DFT results

revPBE gives a nanosheet of ZrSSe (remark: doubtful) an ionization potential of 6.50 eV.
As measured, unstrained NiSi3P4 (I-42m) has a volume of 17.22 Å³/atom (diffraction). SevenNet-l3i5+D3(BJ) (machine-learned potential) predicts that NiSi$_{3}$P$_{4}$ (I$\bar{4}$2m) (+1.5% (110) biaxial strain) has a volume per atom of 17.3 A^3/atom.
PET-OMAD-S (machine-learned potential) predicts that Ga3AsSb2 (Imm2) (-0.5% uniaxial strain along [010]) has a volume per atom of 26.4 A^3/atom.
DFT (r2SCAN) gives body-centered cubic metallic lead a near-Fermi-level density of states (DOS, window half-width ≈ 0.2 eV) of 0.571 states/eV per atom and an average Fermi velocity of 13.62 10⁵ m/s.
MACE-MPA-0 (machine-learned potential) predicts that tantalum(V) oxide (Ta$_{2}$O$_{5}$) (Cm) (under +0.75% shear between [001] and [010]) has an energy difference ΔE with respect to the unstrained lattice of 0.116 meV/atom and a τ of 0.378 GPa.
PBE+U gives Rb4Cr5O12 (P1) a volume per atom of 15.3 A^3/atom.
DFT (r2SCAN) gives HfNb2CN2 (P3m1) a volume per atom of 11.2 A^3/atom.
RPBE predicts that Ge$_{2}$Y$_{2}$Te$_{5}$ (P$\bar{3}$m1) has a m$_{e}$* of 0.53 mₑ.
HSE06@PBE gives Zn$_{3}$Cd$_{3}$Se$_{2}$Te$_{4}$ (P3m1) (ε = +3% along [1$\bar{1}$00], all other strain components zero) a calculated energy gap of 0.76 eV.
GFN1-xTB (tight binding) gives rock-salt TiN (Fm-3m) (+3.6% biaxial strain in the (001) plane, other dimensions held) an energy difference ΔE with respect to the unstrained lattice of 39.55 meV/atom and an average of the two in-plane principal stresses (tension taken as positive) of 15.79 GPa.
DFT (r2SCAN) gives InSc$_{2}$ (P6$_{3}$/mmc) (-3.6% (10$\bar{1}$0) biaxial strain) a volume per atom of 22.1 A^3/atom.
DFT (PBE) gives tetragonal Ba₂VRuO₆ (#123) (+3.6% shear, axes [100] and [001]) a near-Fermi-level density of states (DOS, window half-width ≈ 0.2 eV) of 0.339 states/eV per atom, a maximum local spin moment of 0.750 Bohr magnetons, an energy difference ΔE with respect to the unstrained lattice of 5.224 meV/atom and a τ of 3.636 GPa.
DFT (LDA) predicts that WTa$_{2}$HfC$_{4}$ (R3m) has a near-Fermi-level density of states (DOS, window half-width ≈ 0.2 eV) of 0.293 states/eV per atom.
DFT (PBE) predicts that AlGaInN$_{3}$ (P3m1) (-1.5% (11$\bar{2}$0) biaxial strain) has a volume per atom of 10.2 A^3/atom.
rSCAN gives Ni$_{2}$Ti$_{2}$HfSi$_{3}$ (Pm) a volume per atom of 14.4 A^3/atom.
DFT (r2SCAN) predicts that a nanosheet of aluminium phosphide (AlP) has a lowest ω$_{opt}$(Γ) (< 0 if imaginary) of 92.81 cm⁻¹.